PET-OMAD-S+D3(BJ) (machine-learned potential) run on HfSeTe (P2/m), two-dimensional structure, 1-layer slab finished: energy of cleavage = 0.7 J m-2
MS2 run on CaCd2As2 (P-3m1), (11-20) face, film thickness 8.9 Å finished: ionization potential = 4.4 eV
DFT-PBE run on GaSb (I-4m2), neutral Sb-on-Ga antisite, 32-atom cell finished: mean density of states in a window of roughly ±0.4 eV centred on EF = 0.443 states/eV per atom
GFN1-xTB (tight binding) run on Nb2W2S5Se3 (P3m1) finished: mean density of states in a window of roughly ±0.4 eV centred on EF = 0.546 states/eV per atom
RPBE run on MgZn3Sn2Si2O12 (R3) (remark: doubtful: it includes the strain energy of another functional's geometry) finished: ΔHf = -1.7 eV/atom
DFT-PBEsol run on rock-salt aluminium arsenide, Si incorporated on the Al sublattice (Si_Al), 1 out of 16 finished: substitutional energy = 0.8 eV
DFT-PBE run on chalcopyrite CGSe, (110) face, film thickness 6.0 Å finished: average distance from each atom to its closest neighbor = 2.399 Å, distance between the top and bottom atomic planes of the slab = 4.623 Å, min. internuclear distance = 2.369 Å
DFT-PBE run on ZrSnC2 (P3m1), neutral C vacancy defect (Vac_C) (site 4 of 8), 48-atom host supercell, chemical potentials taken from the elemental phases finished: formation energy = 1.8 eV
PBE0@PBE run on CaF2 (calcium difluoride), film, in (010) orientation,, with a thickness of about 8 Å finished: theoretical smallest valence-to-conduction band gap at the same k-point = 8.719 eV
AM05 run on NaAgLi2Se2 (P-4m2) finished: isotropic shear modulus μ (Hill approximation) = 14.84 GPa, Young's modulus E in the Hill approximation = 39.27 GPa
HSE06@PBE run on rhombohedral tungsten(IV) sulfide, two-dimensional structure, 3L (remark: doubtful) finished: electron affinity = 3.6 eV
SevenNet-l3i5 (machine-learned potential) run on Zr3CN2 (I4/mmm), B incorporated on the N sublattice (B_N), 1 out of 10 finished: substitutional energy = 2.0 eV
DFT-r2SCAN run on SnPt2Se6 (R-3), neutral Pt antisite on the Se site (Pt_Se), periodic cell with 36 atoms finished: mean density of states in a window of roughly ±0.4 eV centred on EF = 0.151 states/eV per atom
DFT-PBEsol run on ordered In0.5Al0.5N (P3m1) finished: lattice parameter a = 3.318 Å, c-axis lattice parameter = 16.25 Å
PBE0@PBE run on KLiZnS2 (I-4m2), (100) face, film thickness 3.9 Å finished: electron affinity = 1.6 eV
DFT-r2SCAN run on MgCdZn6O8 (Cm) finished: D_calc = 5.508 g/cc, average distance from each atom to its closest neighbor = 1.983 Å, lattice parameter a = 10.55 Å, cell parameter along the b axis = 6.580 Å, c-axis lattice parameter = 7.754 Å, β (conventional cell) = 132.6 °
DFT-PBE run on Mo6SnS8 (R-3), Br substituting for S (3-fold site), 1 in 16 finished: lattice parameter a = 9.281 Å, c-axis lattice parameter = 11.58 Å, ⟨d⟩ from the doped site to its 3 NNs = 2.577 Å, relative change in volume per atom = 1.547 %
DFT-PBE run on SbNbSe4 (P2/m), sheet, 3 layers finished: work function φ = 5.3 eV
DFT-PBEsol run on Ba3SrCo4O12 (Pm) finished: lattice parameter a = 4.731 Å, cell parameter along the b axis = 5.550 Å, c-axis lattice parameter = 9.564 Å, β (conventional cell) = 91.36 °
rSCAN run on ordered AlP0.75As0.25 (Amm2) finished: theoretical maximum gap around the Fermi energy = 1.626 eV, theoretical occupied-unoccupied gap = 1.626 eV
HSEsol run on ordered AlP0.375As0.625 (R3m) finished: theoretical maximum gap around the Fermi energy = 1.898 eV, theoretical occupied-unoccupied gap = 1.898 eV
DFT (LDA) run on Heusler Co2MnSi (Fm-3m) finished: lattice parameter a = 5.513 Å, D_calc = 7.964 g/cc, average distance from each atom to its closest neighbor = 2.387 Å, min. internuclear distance = 2.387 Å; vs measured: a = 5.645 Å
r2SCAN+rVV10 run on YSc2Al3N6 (Cm) (remark: doubtful: the cell and its end members may not have kept one structure) finished: excess enthalpy over a mechanical mixture of C2/m YSc5N6 and C2/m YAl5N6 = 104.5 meV atom⁻¹
DFT (LDA) run on In4Ga2Se3S3 (Cm) finished: hole eff. mass (directional harmonic avg.) = 0.346 mₑ
DFT-PBE run on ScNbIr6B (F-43m) finished: mean density of states in a window of roughly ±0.4 eV centred on EF = 0.420 states/eV per atom
HSEsol run on TlAsCl4 (Cmmm) finished: theoretical energy band gap = 1.6 eV
PBE+D3(BJ) run on WMoTe4 (P21/m) finished: lattice parameter a = 6.292 Å, cell parameter along the b axis = 3.477 Å, c-axis lattice parameter = 13.36 Å, β (conventional cell) = 93.61 °
RPBE run on WC-type NbN (P-6m2), (11-20) surface, 11.8 Å film finished: mean density of states in a window of roughly ±0.2 eV centred on EF = 0.423 states/eV per atom
DFT-PBE run on hexagonal-diamond germanium, (11-20) face, 16.2 Å thick hydrogen-passivated film finished: ionization potential = 4.3 eV
DFT (LDA) run on RbC8 (rubidium graphite) (P6/mmm), (10-10) face, film thickness 4.3 Å finished: work function φ = 4.6 eV
HSE06@PBE run on wurtzite ZnS (P63mc), (11-20) surface, 5.8 Å film finished: electron affinity = 3.2 eV; vs measured: ZnS (phase not stated): electron affinity 4 eV
HSE06@PBE run on SnO2 (P3121), (0001) surface, 10.4 Å film finished: theoretical energy band gap = 3.4 eV; vs measured: bulk SnO2 (P42/mnm): band gap 3.64 eV